| compound | space group | case | method | mean atomic volume [Å³ per atom] | experiment |
|---|---|---|---|---|---|
| gold (Au) | No. 225 | - | r²SCAN | 18 | volume = 16.96 Å³/atom (diffraction) |
| Pb4SnS3Te2 | I4mm | +3% biaxial strain in the (001) plane | SevenNet-l3i5 (machine-learned potential) | 32 | - |
| Pb2SnS2Se | No. 107 | +0.5% uniaxial strain along [100] | PBEsol | 26 | - |
| Sc8InGaAl2N12 | No. 2 | -3% biaxial strain in the (001) plane | r²SCAN | 10 | - |
| Ti6SeS5 | P-6m2 | -1.5% biaxial strain in the (0001) plane | PBEsol | 14 | - |
| WMo2 | No. 164 | +3.6% biaxial strain in the (0001) plane | EAM (force field) | 16 | - |
| Sr2PdO3 | No. 71 | -1% uniaxial strain along [001] | WC | 15 | unstrained Sr2PdO3 (Immm): volume = 15.05 Å³/atom (diffraction) |
| GaBi | P63/mmc | - | PBE | 27 | - |
| TiNb2MoCo8 | No. 115 | +2% biaxial strain in the (100) plane | PET-OMat-S (machine-learned potential) | 13 | - |
| CeCdCuO4 | No. 107 | +0.5% uniaxial strain along [110] | SevenNet-0 (machine-learned potential) | 13 | - |
| hexagonal molybdenum phosphide | - | - | PBEsol | 14 | volume = 14.35 Å³/atom (diffraction) |
| InGa3Al2As6 | No. 156 | - | PET-OMAD-S (machine-learned potential) | 24 | - |